DFT results

Q: What does DFT-PBEsol give for orthorhombic chromium tantalate (Cmmm) (under -3% of biaxial strain in the (001) plane ({001} on the underlying tetragonal axes))?
A: The largest on-site spin moment is 2.743 μB.

Task: estimate the HSE06@PBE result for a free-standing 2D crystal of beta-gallium(II) sulfide (2 layers).
Answer: theoretical lowest direct bandgap 3.188 eV
Experimentally, bulk GaS (P63/mmc) has a smallest direct gap of 2.8 eV (298 K, approximate one-photon absorption edge).

Q: What does DFT (LDA) give for a free-standing 2D crystal of 1T-vanadium ditelluride (P-3m1) (1 layer)?
A: The electron work function is 4.79 eV.
Experimentally, VTe2 (P-3m1) has a work function of 4.7 eV (film, 1 layer, (001) face, 300 K, synchrotron photoemission).

Q: What does DFT (LDA) give for tetragonal Pd2CoCuIn8 (P422)?
A: The density of states within about 0.4 eV of the Fermi energy is 0.534 states/eV per atom.

Task: estimate the PET-OMAD-S (machine-learned potential) result for orthorhombic PdAuSn8 (C222).
Answer: atomic volume 24.1 Å³ per atom

Task: estimate the DFT-PBE result for B2 ScCu(1 1 0) (Pm-3m) (18.5 Å film).
Answer: electron work function 3.55 eV

Task: estimate the DFT-PBE result for monoclinic CoAgCu (P21/m).
Answer: atomic volume 13.8 Å³ per atom

Task: estimate the r²SCAN+rVV10 result for a neutral vacancy on the Sb sublattice (4-fold site) in tetragonal LaPd2Sb2 (P4/nmm) (30-atom cell).
Answer: density of states within about 0.4 eV of the Fermi energy 0.429 states/eV per atom

Task: estimate the DFT-PBEsol result for hexagonal LiBiBa6N2 (P-6m2).
Answer: density 5.070 g/cm3, avg. NN distance r_NN 2.914 Å, unit-cell parameter a 7.772 Å, lattice parameter c 6.686 Å, mean bond length at the Li site for 12-fold coordination 4.005 Å and mean bond length at the Bi site for 12-fold coordination 3.999 Å

Q: What does DFT-PBE give for CuAu-I-type NiMn?
A: The atomic volume is 12.4 Å³ per atom.
As measured, it has a volume of 11.89 Å³/atom (diffraction).

Task: estimate the optB86b-vdW result for a sheet of TaSTe (R3m) (2 layers) (remark: doubtful).
Answer: electron work function 5.06 eV

Task: estimate the DFT-PBEsol result for monoclinic Sn3SiO8 (C2).
Answer: directionally averaged hole effective mass (harmonic mean) 2.254 m_e

Q: What does DFT-PBE give for monoclinic Hg2GeSe4 (C2)?
A: The theoretical electronic band gap is 0.40 eV.
In experiments on Hg2GeSe4 (I-4), the band gap is 1.17 eV (powder, UV-vis diffuse reflectance).

Q: What does DFT-PBEsol give for the (10-10) surface of wurtzite ZnO (P63mc) (5.6 Å film)?
A: The ionization potential is 5.90 eV.
Experiment gives it an ionisation energy of 7.82 eV ((10-10) face).

Q: What does DFT-PBE give for Pd substituting for Pt (site 2 of 4) in Pt4NiSi5 (P3m1) (1 in 12)?
A: The density of states within about 0.4 eV of the Fermi energy is 0.365 states/eV per atom.

Q: What does DFT-PBEsol give for rutile vanadium dioxide(1 0 0) (9.1 Å film)?
A: The avg. NN distance r_NN is 1.830 Å, the film thickness (nucleus to nucleus) is 8.770 Å and the shortest interatomic distance is 1.748 Å.